r²SCAN+rVV10 gives the (1 1 0) surface plane of beta-silicon carbide an ionization energy of 5.70 eV. Experimentally, SiC (cubic, F-43m) has an ionisation energy of 7 eV (photoemission threshold).

r2SCAN meta-GGA gives the (1 0 2) surface plane of ZnNd2BaS5 (I4/mcm) (remark: 4f levels left out) an ionization energy of 5.19 eV.

r2SCAN meta-GGA predicts that the (1 0 -1) surface plane of HfAgKTe3 (P21/m) has an ionization energy of 2.92 eV.

r2SCAN meta-GGA gives the (110) surface of zinc-blende InP (F-43m) an ionization energy of 5.40 eV. Measurements on the (110) surface of InP (F-43m) find an ionisation energy of 5.69 eV ((110) face, photoelectric threshold).

r2SCAN meta-GGA gives the (01-18) surface plane of SrAl2O7B2 (R-3c) an ionization energy of 6.90 eV.

r²SCAN+rVV10 predicts that the (1 1 0) surface plane of thallium gallium diselenide (I4/mcm) has an ionization energy of 4.68 eV.

r2SCAN meta-GGA gives the (0 1 0) surface plane of wolframite indium niobate an ionization energy of 7.31 eV.

r2SCAN meta-GGA predicts that the (010) surface of SrAl2O4 (P21/m) has an ionization energy of 5.04 eV.

r2SCAN meta-GGA gives the (0 0 1) surface plane of La2Ba2O5 (P21/c) an ionization energy of 4.58 eV.

r2SCAN meta-GGA predicts that the (0001) surface plane of Al2SrAs2O7 (R-3c) has an ionization energy of 4.44 eV.

r²SCAN+rVV10 gives the (1 0 2) surface plane of CuDyOSe (P4/nmm) (remark: 4f levels left out) an ionization energy of 4.03 eV.

r2SCAN meta-GGA gives the (2 1 1) surface plane of strontium pyrotantalate (Fd-3m) an ionization energy of 5.20 eV.

r2SCAN meta-GGA gives the (2-1-12) surface of BaGaIO6 (P312) an ionization energy of 6.16 eV.

r²SCAN+rVV10 gives the (1 0 0) surface plane of bismuth telluride (Pnma) an ionization energy of 5.20 eV. When Bi2Te3 (R-3m) is measured, the ionisation energy is 5.3 eV (photoemission threshold).

r2SCAN meta-GGA predicts that the (1 1 0) surface plane of plattnerite (lead dioxide) has an ionization energy of 7.79 eV.

r2SCAN meta-GGA gives the (10-10) surface plane of PdCs2C2 (P-3m1) an ionization energy of 1.73 eV.

r2SCAN meta-GGA predicts that the (1 0 0) surface plane of TaZn2N3 (Cmc21) has an ionization energy of 5.75 eV.

r2SCAN meta-GGA gives the (0 1 1) surface plane of PdPbBr6 (C2/c) an ionization energy of 6.78 eV.

r2SCAN meta-GGA predicts that the (0001) surface of Ca4Al2Si2O11 (R-3c) has an ionization energy of 6.60 eV.

r2SCAN meta-GGA predicts that the (0001) surface plane of Cu3RbO2 (P-3m1) has an ionization energy of 2.25 eV.

r2SCAN meta-GGA predicts that the (01-12) surface of Mg3IrO6 (R-3) has an ionization energy of 5.52 eV.

r2SCAN meta-GGA predicts that the (1 1 0) surface plane of chalcopyrite silver aluminum selenide (I-42d) has an ionization energy of 6.08 eV.

r2SCAN meta-GGA predicts that the (1 0 5) surface plane of Aurivillius-phase barium bismuth niobate has an ionization energy of 6.58 eV.

r2SCAN meta-GGA predicts that the (1 1 1) surface plane of WBaN3 (C2/m) has an ionization energy of 4.19 eV.